DFT results

AlB3N4 [P-4m2] by BLYP => volume per atom 7.2 Å^3/atom
Pt2 Sc1 Sn1 [P6_3/mmc] by PET-OMat-S (machine-learned potential) => polycrystalline shear modulus in the Voigt-Reuss-Hill approximation 44.74 GPa, Hill Young's modulus EH 121.2 GPa, elastic constant C11 219.6 GPa, elastic constant C12 126.4 GPa, elastic constant C13 91.24 GPa, elastic constant C33 200.9 GPa
ordered LaSn0.25Ge0.75 [Cm], ε_biax = -2% in the (010) plane by HSE06 => volume per atom 27.4 Å^3/atom
Ca1 Ni1 P2 Pd1 [I-4m2], under uniaxial strain of +2.4% in the [001] direction by mTASK => density of electronic states g(E) within roughly 0.2 eV on either side of the Fermi level 0.417 states/eV per atom
NaPSe2 [R3m] by RPA@r2SCAN => formation energy per atom -0.40 eV/atom
Al3 Co1 La3 Si2 [P-62m] by PBEsol => lowest Γ-point phonon frequency excluding acoustic modes (imaginary reported as negative) 100.5 cm⁻¹, ab-plane electron-phonon resistivity at 300 K 65.02 uOhm cm, e-ph resistivity at 300 K (I ∥ c) 44.50 uOhm cm, electron-phonon coupling constant λ 0.309, electronic mean free path at T = 300 K 5.259 nm
Ag1 Ba1 Ga3 [I4mm], ε_biax = +2.4% in the (001) plane by PBEsol => volume per atom 22.7 Å^3/atom
Mg3 Sc2 [R-3m] by PBEsol => elastic constant C33 104.9 GPa, elastic constant C44 19.52 GPa, VRH Poisson's ratio 0.326, speed of sound (longitudinal, polycrystalline) 5.276 km/s, transverse acoustic velocity vT in polycrystalline form 2.683 km/s, θD from the mean sound velocity 314.4 K
HfNi6Sn [P4/mmm] by TM => volume per atom 12.4 Å^3/atom
Cu2 S2 Se2 Si1 Zn1 [C2] by PBEsol+U => volume per atom 18.9 Å^3/atom
Ca1 O4 W1 [I4_1/a], strained +2.25% in shear between [001] and [110] by HSE06 => calculated band-gap energy 5.71 eV
Br6 Li2 Pb1 Sn1 [Pm] by r2SCAN+rVV10 => average electron effective mass 0.59 m_e
Al1 Ir1 Ru1 Ta1 [Pmmm] by r2SCAN => transverse acoustic velocity vT in polycrystalline form 2.786 km/s, θD from the mean sound velocity 378.1 K
Ge1 Sc2 Te4 [R3m] by r2SCAN+rVV10 => volume per atom 29.6 Å^3/atom
O3 Pb1 Sr1 [R-3], lattice fixed to that of BaPbO3 by HISS+SOC => calculated minimum direct band gap 3.481 eV [experimental value: unstrained O3 Pb1 Sr1 (Pnma): band gap = 1.76 eV (optical)]
Au1 In1 Ti1 Zn1 [F-43m] by PBEsol => volume per atom 17.1 Å^3/atom
ordered Sc0.75Al0.25N [Amm2] by LDA => volume per atom 13.3 Å^3/atom
As2 Cr1 Hf1 [P-3m1] by optPBE-vdW => formation energy per atom -0.56 eV/atom
ordered Zn0.75Cd0.25 [R-3m], lattice fixed to that of Zn3In by GAM (remark: doubtful: it relaxed to a cell whose proportions differ from the given one's by over 8%) => density of electronic states g(E) within roughly 0.2 eV on either side of the Fermi level 0.372 states/eV per atom, average Fermi velocity 10.83 10⁵ m/s
Ag2 Ni1 Sn1 [P4/mmm] by PBEsol => mean ρ0 × λ over crystal directions 8.744 10⁻¹⁶ Ω m², ab-plane ρ × λ 8.509 10⁻¹⁶ Ω m², (ρλ)_c 9.255 10⁻¹⁶ Ω m², VRH Poisson's ratio 0.383
LaZnAsO [R-3m] by PBEsol => formation energy per atom -1.87 eV/atom
Fe2 Ti3 Zn1 [P4/mmm], pressure: 2.5 GPa by r2SCAN+rVV10 => density of electronic states g(E) within roughly 0.2 eV on either side of the Fermi level 0.335 states/eV per atom
Au1 B1 Hg2 Se4 [I-4] by MACE-MPA-0 (machine-learned potential) (remark: without LO-TO splitting) => highest Γ-point phonon frequency 462 cm⁻¹
Br1 H2 La1 [R-3m], pressure: 4.5 GPa by r2SCAN+D3(BJ) => lowest Γ-point phonon frequency excluding acoustic modes (imaginary reported as negative) 50.77 cm⁻¹